Computed values

BaSbBiO6 (P312) by PET-MAD-S 1.6+D3(BJ) (machine-learned potential) => lowest optical phonon frequency at Γ (imaginary shown as negative) 91.20 cm⁻¹
MgTi2O4 (Cmcm) by HISS (remark: doubtful: it relaxed to a cell whose proportions differ from the given one's by over 8%) => theoretical energy band gap 0.00 eV
CdMg3SeTe3 (R3m), at 2 GPa by DFT-r2SCAN (remark: without LO-TO splitting) => highest optical phonon frequency at Γ 323 cm⁻¹
YGa2Ge2 (I4/mmm) by DFT-HSE06 => N(E) within ~0.2 eV of EF 0.289 states/eV per atom
Pb3Si2C3 (Fmm2) by HISS => cell volume per atom 19.0 Å3/atom
Bi3S3O2 (I4/mmm), -1.5% uniaxial strain along [100] by PET-OMAD-S+D3(BJ) (machine-learned potential) => strain energy per atom 1.032 meV atom⁻¹, tension-positive uniaxial stress -1.181 GPa
MgBeSbH (P3m1) by DFT-PBEsol => lowest optical phonon frequency at Γ (imaginary shown as negative) 106.1 cm⁻¹
YGaCO (R-3m) by DFT-r2SCAN => static dielectric constant 19.2
La6LuScO2 (Fm-3m), +1% biaxial strain in the (001) plane by WC => N(E) within ~0.2 eV of EF 0.918 states/eV per atom
MgIn3O (Pm-3m) by N12 => theoretical energy band gap 0.00 eV
MoV2S6 (R-3), uniaxially strained by +2.4% along [11-20] by optB88-vdW => N(E) within ~0.2 eV of EF 0.691 states/eV per atom
CaMg2Ag2 (I4/mmm) by DFT-PBEsol => cell volume per atom 22.8 Å3/atom
La2PdGa (Amm2) by DFT-PBEsol => N(E) within ~0.2 eV of EF 1.123 states/eV per atom, Fermi-surface average of vF 2.332 10⁵ m/s, G_Hill 8.87 GPa, aggregate Young's modulus Y (VRH) 25.40 GPa, unscreened plasma energy averaged over polarisation directions 2.970 eV, direction-averaged resistivity scaling figure of merit (ρ0λ) 15.72 10⁻¹⁶ Ω m²
ZrIrRhIn (I-4m2) by HSE12s => theoretical energy band gap 0.00 eV
Zr2RuRh (Fm-3m) by DFT-r2SCAN => N(E) within ~0.2 eV of EF 0.738 states/eV per atom, Fermi-surface average of vF 4.007 10⁵ m/s, unscreened plasma energy averaged over polarisation directions 5.174 eV, direction-averaged resistivity scaling figure of merit (ρ0λ) 9.336 10⁻¹⁶ Ω m²
GaAsSe4 (P-42c) by PET-OMat-S+D3(BJ) (machine-learned potential) => ΔHf -0.17 eV per atom
inverse spinel Fe3O4, pressurized to 10 GPa by CHGNet 0.3.0 (machine-learned potential) (remark: without LO-TO splitting) => highest optical phonon frequency at Γ 620 cm⁻¹ [experiment: Fe3O4 (magnetite (inverse spinel), Fd-3m) at ambient pressure: highest zone-centre phonon 667 cm⁻¹ (micro-Raman)]
β-WB (Cmcm), uniaxially strained by +2.4% along [010] by DFT (LDA) => N(E) within ~0.2 eV of EF 0.417 states/eV per atom, Fermi-surface average of vF 6.586 10⁵ m/s
K2Na2SeTe (P4mm) by DFT-PBEsol => ΔHf -1.02 eV per atom
Zr2MnB4 (Immm) by DFT-r2SCAN => N(E) within ~0.4 eV of EF 0.434 states/eV per atom, spin polarization P close to the Fermi level 15.17 %, highest phonon frequency at q = 0 for the cell used in the calculation 875.9 cm⁻¹, maximum site-projected spin moment 3.328 μ_B, ΔE_mix vs. Immm Zr3B4 and Immm Mn3B4 204.1 meV atom⁻¹
Zn2CoSn (P63/mmc) by PBEsol+DMFT => max. long-lived d moment (PM state) 0.122 μ_B, maximum instantaneous local moment of a d shell 1.303 μ_B, mass enhancement m*/m 1.267
ZrTe2 (R-3m), +1% biaxial strain in the (0001) plane, other dimensions held by rVV10 => N(E) within ~0.2 eV of EF 0.287 states/eV per atom, Fermi-surface average of vF 4.221 10⁵ m/s, strain energy per atom 1.430 meV atom⁻¹, half-trace of the in-plane stress tensor (compression negative) 0.748 GPa
La3Y (Pm-3m) by DFT (LDA) (remark: doubtful) => mixing enthalpy (reference states: La and Y, both in space group Fm-3m) 4.917 meV atom⁻¹
La2Al2TeSe3 (Pm) by vdW-DF2 => ΔHf -1.40 eV per atom